{"compound": "Ni₃Te₂(010)", "space_group": "P2₁/m, no. 11", "system": "3.7-Å-thick slab", "method": "SevenNet-l3i5 (machine-learned potential)", "surface energy [J/m²]": 0.57}
{"compound": "K4AgAuBi2", "space_group": "C2/m", "method": "GGA-PBE", "bulk modulus [GPa]": 15}
{"compound": "ordered In₀.₈Ga₀.₂Sb(112̄0)", "space_group": "R3m, no. 160", "system": "9.3-Å-thick slab", "method": "r2SCAN meta-GGA", "electron affinity [eV]": 3.90}
{"compound": "MgGeN2", "space_group": "P3m1", "system": "(11-20) surface, 9.6 Å film", "observed": "MgGeN2 (Pna21): band gap 4.28 eV (film, optical transmittance)", "method": "HSE06 hybrid DFT", "theoretical smallest direct gap [eV]": 1.973}
{"compound": "cubic La₂O₃", "observed": "a = 11.309 Å (cubic, powder, 298 K, minority phase in V-Fe-Ti-Cr-La alloy, 5 at% La, XRD Rietveld refinement)", "method": "r2SCAN meta-GGA", "lattice constant a [Å]": 11.37}
{"compound": "monoclinic AlNbO₄(100)", "space_group": "C2/m, no. 12", "system": "17.4-Å-thick slab", "method": "HSE06@PBE", "ionization energy [eV]": 8.92}
{"compound": "wurtzite BeTe", "space_group": "P63mc", "system": "(11-20) surface, 12.0 Å film", "method": "GGA-PBEsol", "remark": "doubtful: it includes the strain energy of another functional's geometry", "surface energy [J/m²]": 0.47}
{"compound": "In₂GaAs₃(112̄0)", "space_group": "P3m1, no. 156", "system": "6.3-Å-thick slab", "method": "HSEsol", "ionization energy [eV]": 5.39}
{"compound": "Ge₆SeTe₅", "space_group": "Cm, no. 8", "method": "r2SCAN meta-GGA", "lattice constant a [Å]": 7.743, "lattice constant b [Å]": 4.149, "lattice constant c [Å]": 20.42}
{"compound": "MgZn₂Si₃N₆", "space_group": "P31m, no. 157", "method": "GGA-PBE", "formation energy [eV per atom]": -0.56}
{"compound": "SnO₂", "system": "(100)-oriented film, t ≈ 12 Å, outermost O atoms replaced with Se", "method": "GGA-PBEsol", "work function [eV]": 4.82}
{"compound": "rocksalt ZrN", "space_group": "Fm3̄m, no. 225", "system": "Ti-on-Zr substitution (TiZr), substituted fraction x = 1/16", "method": "GGA-PBEsol", "substitution energy [eV]": 0.43}
{"compound": "wurtzite BP(101̄0)", "system": "8.3-Å-thick slab", "observed": "BP (F-43m): smallest direct gap 4.25 eV (film, photo- and electroreflectance)", "method": "HSE06@PBE", "theoretical smallest direct gap [eV]": 2.570}
{"compound": "Ga₂NP", "space_group": "R3m, no. 160", "system": "neutral P-on-N antisite (PN), simulation box of 28 atoms", "method": "GGA-PBEsol", "mean outward shift of the defect site's first shell of neighbours [Å]": 0.280, "largest shift of a host atom [Å]": 0.315}
{"compound": "Hf₃Ta₉In₁₀", "space_group": "C2/m, no. 12", "method": "SevenNet-0 (machine-learned potential)", "volume [Å³ per atom]": 21.1}
{"compound": "InGaSSe", "space_group": "R3m", "system": "sheet, 1 layer", "method": "r2SCAN+D4", "remark": "doubtful", "electron affinity [eV]": 4.31}